With B3LYP, we obtain for monoclinic Mg₇Si₄O₁₄(OH)₂ (C2) a calculated least direct gap of 6.73 eV. With TASK, we obtain for rocksalt PbTe (cell and ions relaxed in r2SCAN+rVV10) a calculated least direct gap of 1.68 eV. When it is measured, the smallest direct gap is 0.32 eV (rocksalt, 300 K). With G0W0 from HSE06, we obtain for monoclinic Cs₂SnP₂Se₆ (P2₁/c) (cell and ions relaxed in r2SCAN+rVV10) a calculated least direct gap of 3.49 eV. As measured, it has a band gap of 2.06 eV (monoclinic). With DD-r²SCANH, we obtain for orthorhombic SmBiW₂O₉ (Pnma) (with r2SCAN cell and atomic positions) (remark: 4f levels left out) a calculated least direct gap of 5.36 eV. Calculations on tetragonal Na₃MoO₄Cl (P4/nmm) (with r2SCAN cell and atomic positions) with an optimally tuned hybrid with spin-orbit coupling yield a calculated least direct gap of 7.40 eV. Calculations on defect chalcopyrite HgGa₂Se₄ with PBE0 yield a calculated least direct gap of 2.48 eV. Measurements on it find a smallest direct gap of 1.95 eV (thiogallate, 300 K, optical). With BLYP, we obtain for rhombohedral LaAlO₃ a calculated least direct gap of 4.18 eV. As measured, it has a band gap of 5.6 eV (single crystal, optical measurement). With CAM-B3LYP, we obtain for orthorhombic Ba₂InSbSe₅ (Cmc2₁) (cell and ions relaxed in r2SCAN+rVV10) a calculated least direct gap of 4.43 eV. With AM05, we obtain for alpha-Sr₃(PO₄)₂ (R-3m) a calculated least direct gap of 5.81 eV. Calculations on rhombohedral TlBiS₂ (R-3m) (cell and ions relaxed in r2SCAN+rVV10) with G0W0 from HSE06 yield a calculated least direct gap of 0.99 eV. Experimentally, TlBiS2 (R-3m) has a band gap of 0.4 eV. Calculations on orthorhombic Li₂Mo₂O₅(SeO₃)₂ (Pmn2₁) with r²SCAN0 yield a calculated least direct gap of 4.82 eV. Calculations on defect chalcopyrite HgGa₂S₄ with HSE06+D3 yield a calculated least direct gap of 2.79 eV. Experiment gives HgGa2S4 (I-4) a smallest direct gap of 2.84 eV (thiogallate, 300 K, optical).